Calculated properties

Crystal, Space group, Case, Theory, Mean atomic volume [Å³ per atom], measured
hexagonal TiV2CN2, #187, -, PBEsol, 9.0, -
antifluorite Li2S, Fm-3m, at 3 GPa, PBE+D2, 14.5, Li2S (Fm-3m) at ambient pressure: volume = 15.62 Å³/atom (diffraction)
rhombohedral CaCN2, #166, under biaxial strain of -0.75% in the (0001) plane, PBEsol, 14.1, unstrained CaCN2 (R-3m): volume = 14.54 Å³/atom (diffraction)
anatase TiO2, I41/amd, at 3 GPa, GFN1-xTB (tight binding), 9.9, TiO2 (I41/amd) at ambient pressure: volume = 12.01 Å³/atom (diffraction)
diamond cubic Si, Fd-3m, -, MEAM (force field), 20.0, volume = 20.02 Å³/atom (diffraction)
TiNi2Sn, Fm-3m, -, PET-OMAD-S (machine-learned potential), 13.8, volume = 14.11 Å³/atom (diffraction)
insoluble anhydrite (CaSO4), -, -, r2SCAN, 12.7, volume = 12.71 Å³/atom (diffraction)
trigonal GeSi3, #156, -, SCAN, 20.6, -
tetragonal intermetallic MoTaW2, #123, -, PBEsol, 16.0, -
hexagonal SrB2 (strontium boride), #191, -, MACE-MPA-0 (machine-learned potential), 13.9, -
tetragonal YAlN2 (yttrium aluminum nitride), #129, -, MACE-MPA-0 (machine-learned potential), 12.2, -
Ir, -, -, PBE, 14.4, volume = 14.15 Å³/atom (diffraction)
tetragonal NaAlSi (sodium aluminum silicide), #129, -, PBEsol, 20.5, volume = 21.03 Å³/atom (diffraction)
CdO, Fm-3m, +1.6% uniaxial strain along [111], PBEsol, 13.0, unstrained CdO (Fm-3m): volume = 12.94 Å³/atom (diffraction)
ε-HfH2, -, under biaxial strain of +0.8% in the (001) plane, r2SCAN, 8.7, unstrained HfH2 (I4/mmm): volume = 8.79 Å³/atom (diffraction)
tetragonal intermetallic Ag2InAu, #123, -, PBE, 19.0, -
MgO (magnesium oxide), -, -, PW91, 9.8, "volume = 9.35 Å³/atom (300 K, diffraction)"
zinc-blende BeSe, F-43m, at 6 GPa, PET-OMat-S (machine-learned potential), 16.2, -
4H-Au, -, -, PET-OMAD-S (machine-learned potential), 16.9, "Au (Fm-3m): volume = 16.88 Å³/atom (293 K, diffraction)"
trigonal Pd2CuSb (palladium copper antimonide), #156, -, PET-OMat-S (machine-learned potential), 17.4, -
Heusler ScPd2Sn, -, -, MS2, 17.3, volume = 17.19 Å³/atom (diffraction)
cubic MgZn3O4 (magnesium zinc oxide), #221, -, PET-MAD-S 1.6+D3(BJ) (machine-learned potential), 9.5, -
tetragonal intermetallic W2Al3, #139, -, r2SCAN, 15.3, -
rock-salt SnTe, Fm-3m, at 3 GPa, r2SCAN+SOC, 30.4, SnTe (Fm-3m) at ambient pressure: volume = 31.11 Å³/atom (diffraction)